First-principles data

LC-ωPBE predicts that Cs2TeI6 (Fm-3m) (on the r2SCAN+rVV10 structure) has a computed band gap of 5.4 eV. Measurements on it find an optical gap of 1.59 eV (UV-vis reflectance).
rev-vdW-DF2 gives Zr2InC MAX phase (P63/mmc) an isotropic shear modulus of 85.4 GPa, an isotropic Young's modulus of 208 GPa, an isotropic Poisson's ratio of 0.220, an elastic constant C11 of 257 GPa, an elastic constant C12 of 65.5 GPa and an elastic constant C13 of 62.3 GPa.
G₀W₀@r2SCAN, plus r2SCAN's shift by spin-orbit coupling predicts that gamma-germanium(IV) nitride (with r2SCAN cell and atomic positions) has a computed least direct gap of 3.64 eV.
DFT-LDA gives rock salt europium(II) telluride a lattice constant a of 6.301 Å. As measured, EuTe (Fm-3m) has a = 6.598 Å (298.15 K).
r2SCAN0 predicts that Ba4Cu3Ge20 (Pm-3n) has a volume of 22 Å³/atom. Experimentally, Ba4Cu3Ge20 (Pm-3n) has a volume of 22.53 Å³/atom (diffraction).
OFR2 gives orthorhombic strontium hydride a lattice constant a of 6.288 Å, a lattice constant b of 3.813 Å and a lattice constant c of 7.232 Å. Experiment gives SrH2 (Pnma) a = 6.382, b = 3.874, c = 7.322 Å (powder X-ray diffraction, on the paper's own axes).
DFT (PBE) predicts that Na2Ti3O7 (P21/m) has an energy of formation of -2.8 eV/atom. Measurements on it find a formation enthalpy of -3489.5 kJ/mol (298 K).
BEEF-vdW gives 3R-copper indium oxide (remark: without LO-TO splitting) a top optical phonon of 615 cm-1. In the lab, it shows a highest zone-centre phonon of 678 cm⁻¹ (3-layer polytype, powder, Raman).
BEEF-vdW gives hexagonal InGaO3 a volume of 12 Å³/atom. As measured, it has a volume of 11.42 Å³/atom (diffraction).
DFT (PBEsol) predicts that Be3Al2Si6O18 (P6/mcc) has an elastic constant C33 of 272 GPa, an elastic constant C44 of 60.2 GPa and an elastic constant C66 of 82.2 GPa. In the lab, it shows a C33 of 283.4 GPa (hexagonal, single crystal, 298 K), a C44 of 65.3 GPa (beryl, single crystal, 298 K) and a C66 of 97.25 GPa (beryl).
DFT (r2SCAN) gives zinc blende cuprous chloride (F-43m, no. 216) a highest phonon at Γ with LO-TO splitting of 194 cm⁻¹ and a LO phonon at Γ of 194 cm⁻¹. Measurements on it find a zone-centre LO phonon of 210 cm⁻¹ (zincblende).
DFT (PBEsol) gives FeB-type lanthanum monosilicide a net moment of 0.0 μB/atom.
revPBE gives Ba2YInTe5 (Cmc21, no. 36) a volume of 39 Å³/atom. Experimentally, it has a volume of 35.49 Å³/atom (153 K, diffraction).
revPBE+D3 predicts that CaPtO3 (Cmcm) has a computed band gap of 1.3 eV.
revPBE+D3 gives Ca3ZrSi2O9 (P21/c, no. 14) a static permittivity of 12. Measurements on it find a static permittivity of 10.6 (cuspidine, ceramic, microwave frequency).
revPBE+D3 predicts that indium(III) nitride (InN) has an elastic constant C33 of 209 GPa, an elastic constant C44 of 44.9 GPa and an elastic constant C66 of 50.8 GPa. Measurements on InN (P63mc) find a C33 of 265 GPa (film, grazing-incidence inelastic x-ray scattering), a C44 of 55 GPa (film, grazing-incidence inelastic x-ray scattering) and a C66 of 58 GPa (film, grazing-incidence inelastic x-ray scattering).
DFT (PBE) predicts that osmium sesquisilicide (Os2Si3) (Pbcn, no. 60) has a volume of 14 Å³/atom. Experiment gives it a volume of 13.74 Å³/atom (diffraction).
revTPSS gives klockmannite CuSe (P63/mmc) an energy of formation of 0.0 eV/atom. As measured, it has a formation enthalpy of -39.5 kJ/mol, or -0.205 eV/atom (298 K).
DFT (r2SCAN) predicts that antimony(V) oxide (Sb2O5) (C2/c, no. 15) has an energy of formation of -1.4 eV/atom. When it is measured, the formation enthalpy is -230 kcal/mol, or -1.425 eV/atom (291 K).
RPBE predicts that L12 ScPt3 (Pm-3m) has a volume of 16 Å³/atom. Experimentally, it has a volume of 15.45 Å³/atom (diffraction).
rVV10 gives Nb4AlC3 (P63/mmc) a volume of 13 Å³/atom.
hybrid DFT (HSE06) gives K2ZnSn2Se6 (P4/ncc, no. 130) an energy of formation of -0.8 eV/atom.
optB86b-vdW gives beryllium hexaaluminate (BeAl6O10) (P21/c, no. 14) a computed band gap of 5.4 eV.
DFT (PBE) predicts that slaked lime (Ca(OH)2) (P-3m1, no. 164) has an elastic constant C33 of 28.0 GPa, an elastic constant C44 of 7.6 GPa and an elastic constant C66 of 33.7 GPa. When it is measured, the C33 is 35.4 GPa (single crystal, Brillouin scattering), the C44 is 12 GPa (portlandite, single crystal, Brillouin spectroscopy) and the C66 is 35 GPa (single crystal, Brillouin scattering).